Simulation summary

Calculations on rock-salt InSe (+0.75% biaxial strain parallel to (001)) with PET-OMAD-S (machine-learned potential) (remark: without LO-TO splitting) yield a maximum zone-center phonon frequency (no LO-TO splitting) of 109 cm^-1. Experimentally, unstrained InSe (gamma (layered), R3m) has a highest zone-centre phonon of 227 cm⁻¹ (Raman).